| Compound | Symmetry | Case | Theory | Remark | Result | measured |
|---|---|---|---|---|---|---|
| Ag<sub>2</sub>ZnSiO<sub>4</sub> | Pc | (001) in-plane biaxial strain of +1.6% | r2SCAN meta-GGA | - | cell volume per atom 13 Å³ per atom | unstrained Ag2ZnSiO4 (Pc): volume 12.98 Å³/atom (diffraction) |
| bismuth hafnium oxide (Bi<sub>12</sub>HfO<sub>20</sub>) | I23 | - | MACE-MPA-0 (machine-learned potential) | - | cell volume per atom 17 Å³ per atom | - |
| B2AsBi | R3m | +2% uniaxial strain along [11-20] | HSE06 hybrid DFT | - | theoretical electronic band gap 0.6 eV | - |
| Sn<sub>2</sub>GeTe<sub>6</sub> | R-3 | - | optPBE-vdW | - | cell volume per atom 31 Å³ per atom | - |
| BaCa<sub>3</sub>Ge<sub>4</sub>O<sub>12</sub> | Pm | (100) in-plane biaxial strain of -3.6% | HSE06 hybrid DFT | - | theoretical electronic band gap 3.5 eV | - |
| intermetallic NiAl<sub>2</sub>Cu<sub>3</sub> | Pmmm | - | DFT-LDA | - | lowest Γ-point phonon frequency excluding acoustic modes (imaginary reported as negative) 137.3 1/cm | - |
| palladium indium antimonide (PdInSb<sub>4</sub>) | P4/mmm | with the lattice vectors of PdAgSb<sub>4</sub> | r2SCAN meta-GGA | - | avg. NN distance r<sub>NN</sub> 2.849 Å; avg. NN distance at the In site (8 neighbors) 3.015 Å | - |
| MgAg<sub>2</sub>SiTe<sub>3</sub>S | P1 | - | PET-OMat-S (machine-learned potential) | without LO-TO splitting | maximum zone-center phonon frequency (no LO-TO splitting) 429 1/cm | - |
| yttrium selenide (YSe) | F-43m | - | SCAN | - | cell volume per atom 32 Å³ per atom | YSe (Fm-3m): volume 23.19 Å³/atom (diffraction) |
| intermetallic ScNbRuIn | P4mm | +1.6% [100] uniaxial strain, lateral dimensions fixed | mTASK | - | electronic density of states near the Fermi level (within about 0.2 eV) 0.694 states/eV per atom; mean Fermi velocity ⟨v<sub>F</sub>⟩ 2.651 10⁵ m/s | - |
| CaTlInPbCl<sub>6</sub> | R3 | with the lattice vectors of CaTlInPbBr<sub>6</sub> | HSE06 hybrid DFT | - | electron effective mass 0.72 m_e | - |
| La<sub>4</sub>SnAsTe<sub>2</sub> | P2/m | - | DFT (PBEsol) | - | electronic density of states near the Fermi level (within about 0.2 eV) 0.370 states/eV per atom; G<sub>VRH</sub> 31.97 GPa; VRH Young's modulus 81.32 GPa; Poisson's ratio ν<sub>H</sub> in the Hill approximation 0.272; longitudinal acoustic velocity (polycrystalline average) 3.963 km/s; transverse acoustic velocity v<sub>T</sub> in polycrystalline form 2.219 km/s | - |
| aluminum tin oxide (Al<sub>2</sub>SnO<sub>5</sub>) | Pnnm | - | HSE06 hybrid DFT | - | theoretical direct gap E<sub>g</sub>,dir 4.430 eV | - |
| scandium tin sulfide (Sc<sub>6</sub>Sn<sub>2</sub>S) | P-3m1 | - | SevenNet-0 (machine-learned potential) | - | lowest Γ-point phonon frequency excluding acoustic modes (imaginary reported as negative) -46.62 1/cm | - |
| mercury zinc selenide (HgZnSe<sub>2</sub>) | Pm | - | DFT (PBEsol) | - | energy measured from that of the Cm ordering with an unlike-pair fraction of 58% 3.377 meV per atom | - |
| Mg<sub>3</sub>Al<sub>2</sub>SiO<sub>8</sub> | Cm | (010) in-plane biaxial strain of +0.5% | r2SCAN meta-GGA | - | longest Mg–neighbour distance in the first coordination sphere 2.047 Å; ε<sub>zz</sub> (z normal to the (010) plane) -0.372 % | - |